First-principles data

- Al4GeO8(001) surface (space group No. 12), slab thickness = 15.2 Å: PBE+D3 ionization potential 6.58 eV
- carbon(111) surface (space group No. 227), 6.2-Å-thick slab passivated with hydrogen: PW91 ionization potential 3.92 eV
- tin disulfide(001) surface (space group No. 227), slab thickness = 5.3 Å: BLYP+D3(BJ) ionization potential 5.53 eV [lab value: SnS2 (2H polytype, hexagonal layered, P-3m1): ionisation energy = 6.44 eV (single crystal, (001) face, 300 K, XPS valence band and secondary electron cut-off)]
- 3R-MoS2 (space group R3m), sheet, 2 layers: HSE06@PBE (remark: doubtful) ionization potential 5.67 eV [lab value: MoS2 (2H monolayer, P63/mmc): ionisation energy = 6.02 eV (monolayer, UPS)]
- hafnium diselenide(001) surface (space group No. 14), slab thickness = 6.5 Å: GGA-PBE ionization potential 6.05 eV
- CdSb2 (space group Pna21), (100) surface, 22.7 Å film: PBE+D3(BJ) ionization potential 4.31 eV
- AlGa2NP2(100) surface (space group No. 44), slab thickness = 5.4 Å: PW91 ionization potential 4.87 eV
- hafnium disulfide (space group No. 194), 2D form, 4L: rev-vdW-DF2 ionization potential 6.53 eV